{"compound": "orthorhombic Co-Ni-Cu-Al compound Co₃Ni₂Cu₃Al₈", "space_group": "No. 25", "system": "under an applied pressure of 10 GPa", "method": "DFT (PBEsol)", "longest Ni–X distance (X = first-shell neighbor) [Å]": 2.893, "volume change [%]": -5.366}
{"compound": "tetragonal zinc iron selenide ZnFeSe₂", "space_group": "No. 115", "method": "rev-vdW-DF2", "remark": "not the ground state", "mean atomic volume [Å3/atom]": 22}
{"compound": "tetragonal calcium titanium tin oxide Ca₂TiSnO₆", "space_group": "No. 123", "method": "DFT (PBE)", "computed band gap Eg [eV]": 1.8}
{"compound": "monoclinic thallium zinc hafnium sulfide Tl₂ZnHfS₄", "space_group": "No. 12", "method": "DFT (PBE)", "mean atomic volume [Å3/atom]": 24}
{"compound": "rhombohedral tin zirconium telluride SnZrTe₃", "space_group": "No. 160", "method": "DFT (PBEsol)", "electronic DOS in a window of about ±0.2 eV centered on the Fermi energy [states/eV per atom]": 0.247}
{"compound": "tetragonal titanium tungsten ruthenium nitride TiWRu₂N₂", "space_group": "No. 99", "method": "DFT-LDA", "crystallographic density Dx [g/cm³]": 11.10, "mean nearest-neighbour distance [Å]": 1.993, "unit-cell parameter a [Å]": 2.948, "cell parameter along the c axis [Å]": 7.951, "mean radius of the first coordination shell around the tungsten site [Å]": 1.957}
{"compound": "wurtzite boron nitride", "experiment": "BN (hexagonal (layered), P63/mmc): smallest direct gap 6.42 eV (film, 300 K, photocurrent excitation spectroscopy)", "method": "B3LYP", "computed lowest direct bandgap [eV]": 10.38}
{"compound": "orthorhombic platinum nickel germanide PtNiGe₂", "space_group": "No. 31", "system": "applied [010]–[001] shear of +3.6%", "method": "DFT (PBEsol)", "mean nearest-neighbour distance [Å]": 2.414, "distance from platinum to the closest atom in its first coordination shell [Å]": 2.387, "longest Pt–X distance (X = first-shell neighbor) [Å]": 2.919}
{"compound": "Zn2CdSe3", "space_group": "Cmc21", "method": "rSCAN", "computed band gap Eg [eV]": 1.5}
{"compound": "delafossite InCuO2", "space_group": "R-3m", "system": "at 1.5 GPa", "experiment": "InCuO2 (R-3m) at ambient pressure: volume 13.60 Å³/atom (diffraction)", "method": "DFT (r2SCAN)", "mean atomic volume [Å3/atom]": 14}
{"compound": "monoclinic ordered TiSi₀.₅Ge₁.₅", "space_group": "No. 5", "method": "DFT (PBEsol)", "mean atomic volume [Å3/atom]": 15}
{"compound": "hexagonal Co-Cu compound Co₃Cu", "space_group": "No. 187", "method": "RPBE", "computed band gap Eg [eV]": 0.0}
{"compound": "cubic cesium sodium aluminum fluoride Cs₂NaAlF₆", "space_group": "No. 225", "system": "using the Cs₂NaFeF₆ cell parameters", "method": "DFT-LDA", "mean nearest-neighbour distance [Å]": 2.124, "average of the 6 shortest interatomic distances from the Al site [Å]": 1.830}
{"compound": "L10 HgPd", "method": "DFT (PBEsol)", "electronic DOS in a window of about ±0.2 eV centered on the Fermi energy [states/eV per atom]": 0.283, "⟨vF⟩ [10⁵ m/s]": 9.337}
{"compound": "orthorhombic lead titanium tin oxide Pb₂TiSnO₆", "space_group": "No. 25", "method": "DFT (PBE)", "mean atomic volume [Å3/atom]": 14}
{"compound": "trigonal In₄Te₂SeS", "space_group": "No. 156", "system": "uniaxial strain ε = +0.5% along [11-20]", "method": "hybrid DFT (HSE06)", "remark": "doubtful: the step to a band edge, which was taken from another method's bands, may not hold here", "computed band gap Eg [eV]": 0.5}
{"compound": "PbCdS2", "space_group": "P-6m2", "method": "rVV10", "crystallographic density Dx [g/cm³]": 4.997, "mean nearest-neighbour distance [Å]": 2.622, "unit-cell parameter a [Å]": 4.219, "cell parameter along the c axis [Å]": 16.55, "average of the 3 shortest interatomic distances from the Cd site [Å]": 2.479}
{"compound": "TiMoSi4", "space_group": "Amm2", "system": "-0.8% uniaxial strain along [100]", "method": "DFT (PBEsol)", "longest Si–X distance (X = first-shell neighbor) [Å]": 2.793, "mean lateral strain ε_lat [%]": 0.406}
{"compound": "trigonal ordered Ge₀.₅Si₀.₅O₂", "space_group": "No. 150", "system": "(0001) biaxial strain, ε = -1.6%", "method": "HSE06@PBE", "computed lowest direct bandgap [eV]": 5.993}
{"compound": "tetragonal cesium tantalum oxide Cs₃TaO₈", "space_group": "No. 121", "system": "(110) plane strained biaxially by +3%, remaining dimensions unchanged", "method": "DFT-LDA", "average electron effective mass [m0]": 1.09}
{"compound": "HfSiO4", "space_group": "P-4m2", "experiment": "HfSiO4 (I41/amd): volume 10.73 Å³/atom (diffraction)", "method": "DFT (PBEsol)", "mean atomic volume [Å3/atom]": 10}
{"compound": "monoclinic cobalt nickel oxide CoNiO₂", "space_group": "No. 10", "system": "(010) biaxial strain, ε = -1%", "method": "DFT (PBE)", "unit-cell parameter a [Å]": 3.001, "lattice constant b [Å]": 2.928, "cell parameter along the c axis [Å]": 4.212, "crystallographic density Dx [g/cm³]": 6.713, "mean nearest-neighbour distance [Å]": 2.097, "distance from cobalt to the closest atom in its first coordination shell [Å]": 2.097}
{"compound": "orthorhombic Mg₂SnO₄ (magnesium orthostannate)", "space_group": "No. 55", "method": "HSE06@PBE", "computed lowest direct bandgap [eV]": 4.374}
{"compound": "tetragonal K₂PdCl₄ (potassium tetrachloropalladate)", "space_group": "No. 123", "system": "(001) biaxial strain, ε = +0.75%", "experiment": "unstrained K2PdCl4 (P4/mmm): optical gap 1.83 eV (single crystal, 8 K, optical absorption)", "method": "HSE06@PBE", "computed band gap Eg [eV]": 3.0}